Computed values

r²SCAN run on Ag₂GeSTe₂ [Cmc2₁], uniaxially strained by +1.6% along [100] finished: cell volume per atom = 28.0 Å³ per atom
HSE run on PtCoO2 [R-3m], -1% uniaxial strain along [1-100] finished: cell volume per atom = 10.1 Å³ per atom
PET-OMat-S (machine-learned potential) run on Ta₃Co₅ [Cmmm] finished: cell volume per atom = 13.2 Å³ per atom
r²SCAN run on Nb₂AuC [P6₃/mmc], (112̄0) in-plane biaxial strain of +1% finished: cell volume per atom = 15.1 Å³ per atom
r2SCAN+SOC run on Pb₂HgSeTe₂ [Imm2] finished: cell volume per atom = 30.8 Å³ per atom
r2SCAN+D3(BJ) run on S [P4₁2₁2], at p = 4 GPa finished: cell volume per atom = 19.6 Å³ per atom [measured: S (Fddd) at ambient pressure: volume = 25.76 Å³/atom (298 K, diffraction)]
MACE-MPA-0 (machine-learned potential) run on WCo4NiSi9 [R3m], -2.4% uniaxial strain along [1-100] finished: cell volume per atom = 13.3 Å³ per atom
PET-OMat-S (machine-learned potential) run on GeSn₈C [R3m], at p = 0.5 GPa finished: cell volume per atom = 30.9 Å³ per atom
PET-MAD-S 1.6 (machine-learned potential) run on α-MoB₂ [P6/mmm], (112̄0) in-plane biaxial strain of +1.5% finished: cell volume per atom = 9.0 Å³ per atom [measured: unstrained MoB2 (P6/mmm): volume = 8.14 Å³/atom (diffraction)]
r²SCAN run on BaCaGeS₄ [P2₁/m] finished: cell volume per atom = 25.7 Å³ per atom
DFT-LDA run on Pt₃In [I4/mmm], uniaxially strained by +0.8% along [110] finished: cell volume per atom = 15.9 Å³ per atom [measured: unstrained Pt3In (Pm-3m): volume = 15.86 Å³/atom (diffraction)]
SevenNet-0 (machine-learned potential) run on Sn2GeTe3 [C2/c] finished: cell volume per atom = 30.9 Å³ per atom
HSE run on Mg₃Y₂O₆ [R3m] finished: cell volume per atom = 13.6 Å³ per atom
GGA-PBEsol run on Au₂In₄Sn [I4mm], uniaxially strained by -2.4% along [001] finished: cell volume per atom = 22.6 Å³ per atom
GGA-PBEsol run on hexagonal Li₃Sb, (0001) in-plane biaxial strain of +1.2% finished: cell volume per atom = 19.7 Å³ per atom [measured: unstrained Li3Sb (P63/mmc): volume = 19.88 Å³/atom (diffraction)]
r²SCAN run on Ti₅NbCu₆ [Immm] finished: cell volume per atom = 14.3 Å³ per atom
GGA-PBEsol run on anti-CdI2-type Ti₂O [P3̄m1], uniaxially strained by +1% along [0001] finished: cell volume per atom = 12.0 Å³ per atom
r2SCAN+D3(BJ) run on β-InSe [P6₃/mmc], uniaxially strained by -1% along [0001] finished: cell volume per atom = 29.5 Å³ per atom
r²SCAN run on ZnMn₂CrO₆ [R3] finished: cell volume per atom = 9.7 Å³ per atom
rev-vdW-DF2 run on W₃TiSe₈ [P6̄m2] finished: cell volume per atom = 20.9 Å³ per atom
GGA-PBEsol run on Mg6AgGa2 [P-62m] finished: cell volume per atom = 19.5 Å³ per atom
HSE run on Cd₅Ir₆Al [Immm] finished: cell volume per atom = 16.0 Å³ per atom
GGA-PBEsol run on CrWMn₂Rh₁₂ [I4/mmm] finished: cell volume per atom = 13.4 Å³ per atom
vdW-DF-C09 run on cubic CsPbCl3 [Pm-3m] finished: cell volume per atom = 35.4 Å³ per atom [measured: volume = 35.22 Å³/atom (diffraction)]
r²SCAN run on MoW₅Ir₄Ni₂ [Cm], (001) in-plane biaxial strain of -2.4% finished: cell volume per atom = 14.1 Å³ per atom
DFT-LDA run on VFeCoNi [Pmmm] finished: cell volume per atom = 10.4 Å³ per atom
PET-OMAD-S (machine-learned potential) run on InGaPAs [Pmm2], (001) in-plane biaxial strain of -0.8% finished: cell volume per atom = 23.8 Å³ per atom
DFT-LDA run on Ir finished: cell volume per atom = 13.8 Å³ per atom [measured: volume = 14.15 Å³/atom (diffraction)]
GGA-PBEsol run on Cs₂Zn₂SbP [Pmmn] finished: cell volume per atom = 31.3 Å³ per atom
DFT-LDA run on BiSeCl [P2₁/m] finished: cell volume per atom = 28.2 Å³ per atom
GGA-PBEsol run on Fe₇Co [I4/mmm] finished: cell volume per atom = 10.9 Å³ per atom
DFT-LDA run on LiAlSe₂ [I4̄2d], uniaxially strained by -1.6% along [100] finished: cell volume per atom = 22.1 Å³ per atom